DFT results

PBEsol gives ZrTi₃N₄ (zirconium titanium nitride) in Imma a mean atomic volume of 10.0 Å³ per atom.

PET-OMAD-S (machine-learned potential) gives LuTaO₄ (lutetium tantalum oxide) in P2/c (-3% biaxial strain in the (001) plane) a mean atomic volume of 11.9 Å³ per atom. When unstrained LuTaO4 (P2/c) is measured, the volume is 11.92 Å³/atom (diffraction).

PET-OMAD-S (machine-learned potential) predicts that the Ga-Al-Bi compound GaAlBi₂ in P4̄m2 has a mean atomic volume of 31.9 Å³ per atom.

PBE gives Cd4HgSe2Te3 in Imm2 (-0.5% biaxial strain in the (100) plane) a mean atomic volume of 34.0 Å³ per atom.

PET-OMat-S (machine-learned potential) gives Ti6AgAu in I4/mmm a mean atomic volume of 17.0 Å³ per atom.

PBE predicts that NbHfO₄ (niobium hafnium oxide) in Cmmm has a mean atomic volume of 12.4 Å³ per atom.

PBEsol gives KBr (potassium bromide) in F4̄3m a mean atomic volume of 48.3 Å³ per atom. In the lab, KBr (Fm-3m) shows a volume of 35.94 Å³/atom (diffraction).

PBE gives post-perovskite CaIrO₃ (+1% biaxial strain in the (001) plane) a mean atomic volume of 11.8 Å³ per atom. Measurements on unstrained CaIrO3 (Cmcm) find a volume of 11.29 Å³/atom (2 K, diffraction).

PBEsol predicts that GeSi₅ in I4̄m2 has a mean atomic volume of 20.4 Å³ per atom.

PBE predicts that AlGa₃O₆ (aluminum gallium oxide) in Cm (+2% uniaxial strain along [001]) has a mean atomic volume of 10.7 Å³ per atom.

LDA gives Hf₂ZrTiSe₈ (hafnium zirconium titanium selenide) in P4̄2m a mean atomic volume of 22.0 Å³ per atom.

LAK predicts that the Ti-Ta-W compound TiTaW₂ in P3̄m1 (+1% uniaxial strain along [11-20]) has a mean atomic volume of 17.1 Å³ per atom.

PBE gives GeSiO₄ in Cmmm (+2% uniaxial strain along [100]) a mean atomic volume of 9.0 Å³ per atom.

MACE-MPA-0 (machine-learned potential) predicts that YLuTa2O8 in C2 has a mean atomic volume of 12.3 Å³ per atom.

r2SCAN predicts that SiGe₇ in P4̄3m (-2% biaxial strain in the (110) plane) has a mean atomic volume of 21.8 Å³ per atom.

PET-OMat-S (machine-learned potential) predicts that the Ba-Al compound BaAl₄ in I4/mmm (at 4 GPa) has a mean atomic volume of 22.2 Å³ per atom.

LDA predicts that CuAl2-type Pb₂Au has a mean atomic volume of 24.6 Å³ per atom. Experimentally, it has a volume of 25.13 Å³/atom (diffraction).

EAM (force field) predicts that the Ag-Cu-Al compound AgCuAl in P3m1 (+2.4% uniaxial strain along [0001]) has a mean atomic volume of 15.5 Å³ per atom.

PBEsol predicts that Ni₂Zn₂SbAs in P4mm (-1% uniaxial strain along [001]) has a mean atomic volume of 14.5 Å³ per atom.

PBE gives Mg₄S₂SeTe in P3m1 (-3% biaxial strain in the (0001) plane) a mean atomic volume of 25.6 Å³ per atom.

PET-OMat-S (machine-learned potential) gives the Ag-Cu-In compound Ag₃Cu₂In in P6̄m2 (+1.5% biaxial strain in the (0001) plane) a mean atomic volume of 17.2 Å³ per atom.

rVV10 gives Ga2AlB2N5 in Imm2 (-2.4% biaxial strain in the (001) plane) a mean atomic volume of 8.8 Å³ per atom.

r2SCAN+D3(BJ) predicts that W₂SSeTe₂ in P3m1 has a mean atomic volume of 22.2 Å³ per atom.

PET-MAD-S 1.6 (machine-learned potential) gives CsCl-type AgLa (-1% biaxial strain in the (001) plane) a mean atomic volume of 27.3 Å³ per atom. Measurements on unstrained AgLa (Pm-3m) find a volume of 26.58 Å³/atom (diffraction).

MACE-MPA-0 (machine-learned potential) predicts that the Ba-Mg compound BaMg₂ in P6₃/mmc has a mean atomic volume of 33.7 Å³ per atom. In experiments on it, the volume is 34.04 Å³/atom (293 K, diffraction).

r2SCAN predicts that Pt2BeGa in Fm-3m has a mean atomic volume of 13.3 Å³ per atom.

r2SCAN gives wurtzite AlSb a mean atomic volume of 29.5 Å³ per atom. Measurements on AlSb (F-43m) find a volume of 28.86 Å³/atom (diffraction).

rVV10 gives SnMoS₃Se in P3m1 a mean atomic volume of 22.0 Å³ per atom.

GFN1-xTB (tight binding) predicts that GaB₄P₅ in Cm (+2.4% biaxial strain in the (001) plane) has a mean atomic volume of 14.3 Å³ per atom.

Tersoff (force field) predicts that 24R-SiC in R3m (+0.5% biaxial strain in the (0001) plane) has a mean atomic volume of 10.4 Å³ per atom. Measurements on unstrained SiC (24-layer polytype, R3m) find a volume of 10.37 Å³/atom (diffraction).

LAK gives wurtzite InN in P63mc a mean atomic volume of 16.2 Å³ per atom. Experiment gives it a volume of 15.39 Å³/atom (diffraction).

vdW-DF-cx predicts that NbPI in P6̄m2 has a mean atomic volume of 22.4 Å³ per atom.